[RPBE] Ag3 Ga1 Y4 (R-3m): Ead of H using RPBE = -0.70 eV
[r2SCAN] Fe3 Si1 Zr2(0001) slab (P63/mmc): surface energy = 2.48 J m⁻²
[r2SCAN] Mg1 O4 Ta2(010) slab (Pnnm), on: cation: cation-site H2O adsorption energy = -1.26 eV, cation-site NH3 adsorption energy = -1.41 eV, relative energy of adsorption ΔEad(H2O) − ΔEad(NH3) at a surface metal or metalloid ion = 0.15 eV
[r2SCAN] SrCa2O3 (P-3m1), (10-12) surface: electron affinity Eea calculated with a semilocal XC functional = 0.21 eV
[r2SCAN+rVV10] BiSeS5 (P1): depth of the hole polaron level = 0.63 eV, stabilisation energy of the self-trapped hole relative to the delocalised hole = 0.221 eV
[r2SCAN+rVV10] Ag2 Pd7 (P-31m) (remark: the magnetic order is undecided): net spin moment = 0.14 μ_B/atom
[HSE06] Mg1 O4 Sn1 Zn1 (Imma): theoretical direct band gap = 3.98 eV, theoretical Eg^SOC = 3.98 eV, calculated density = 5.63 g cm⁻³, decomposition energy (negative if stable) = -10 meV per atom
[r2SCAN] Fe4 Mg1 Y1 (F-43m): minimum swap energy ΔE_swap over pairs of unlike atoms = 0.35 eV
[QSGW with the vertex] Ga1 In1 N2 (I-42d): Eg (QSGW with vertex corrections) = 1.98 eV, minimum vertical gap Eg,dir at the vertex-corrected QSGW level = 1.98 eV; vs experiment: In0.5Ga0.5N (alloy, wurtzite, P63mc): band gap = 1.75 eV (film, 295 K, optical absorption)
[HSEsol] Ag8 In8 P1 Se8 Te7 (C2): net spin moment = 0.00 μ_B/atom
[r2SCAN] wurtzite magnesium telluride: modulus of rigidity = 13 GPa, Young's modulus of elasticity = 35 GPa
[r2SCAN] Ba2AuBi (Fm-3m), (321) surface: surface energy = 0.50 J m⁻²
[r2SCAN+rVV10] Ag1 Ga1 Mg1 Te3 (Cm): calculated density = 5.16 g cm⁻³, decomposition energy (negative if stable) = 30 meV per atom, cohesive energy (E_coh) = 3.08 eV per atom
[r2SCAN] Ag4 In3 K2(203) slab (C2/m): surface energy = 0.42 J m⁻²
[r2SCAN] Nb6 Si5(211) slab (Ibam): surface energy = 2.27 J m⁻²
[r2SCAN] Zr3BS3 (P21/m): modulus of rigidity = 63 GPa, Young's modulus of elasticity = 153 GPa
[r2SCAN] Al3 Si1 Sr1 (I4mm): formation enthalpy = -0.26 eV per atom
[r2SCAN] RhCu3 (I4/mmm): modulus of rigidity = 55 GPa, Young's modulus of elasticity = 149 GPa
[optB86b-vdW] SnSb4Te7 (P-3m1): calculated density = 6.38 g cm⁻³, decomposition energy (negative if stable) = 0 meV per atom
[r2SCAN+rVV10] MgHg4Te5 (I-4m2): calculated density = 7.06 g cm⁻³, decomposition energy (negative if stable) = 7 meV per atom, cohesive energy (E_coh) = 2.06 eV per atom
[DD-r2SCANH with spin-orbit coupling] Ruddlesden–Popper Ba3Sn2O7: theoretical E_gap = 4.66 eV
[r2SCAN] As1 Hf1 V1 (Pnma): cell volume per atom = 16.1 Å³/atom
[the study of adsorption in BEEF-vdW (on RPBE's structures)] N2 Sc1 Ti1(10-14) slab (R-3m): BEEF-vdW ensemble uncertainty in the O adsorption energy = 0.42 eV
[r2SCAN] Li3 Ni8 Y1 (R3m): formation enthalpy = -0.12 eV per atom
[r2SCAN] Co2 Fe8 Ga1 (C2/m): cell volume per atom = 11.8 Å³/atom
[HSEsol] La2 O24 P4 S1 Ta2 Te1 (P1): formation enthalpy = -2.46 eV per atom
[r2SCAN] Hf15 O32 Re1 (P1): formation enthalpy = -3.62 eV per atom
[PBEsol] Cu2 P2 Zr1 (P-3m1): calculated density = 6.20 g cm⁻³, decomposition energy (negative if stable) = -36 meV per atom, electronic DOS g(EF) = 0.14 per eV per atom
[r2SCAN] Ag1 Ga5 S8 (P-42m): high-frequency dielectric constant ε∞ (r2SCAN) = 5.55
[r2SCAN] Gd2 Ni2 Zn1 (Immm): modulus of rigidity = 32 GPa, Young's modulus of elasticity = 86 GPa
[an independent-particle absorption spectrum (r2SCAN, shifted to HSE06's gap)] Al1 In1 O3 (P63/mmc), gap: HSE06, wavelength: 589, thickness: 500: theoretical optical absorption edge minus bandgap = 0.34 eV, n(589 nm) = 1.87, Δn at 589 nm = 0.042
[r2SCANh] Zr2AlC MAX phase (P63/mmc): calculated density = 5.31 g cm⁻³, decomposition energy (negative if stable) = 42 meV per atom; vs experiment: density = 5.3 g/cm³ (theoretical density from lattice parameters)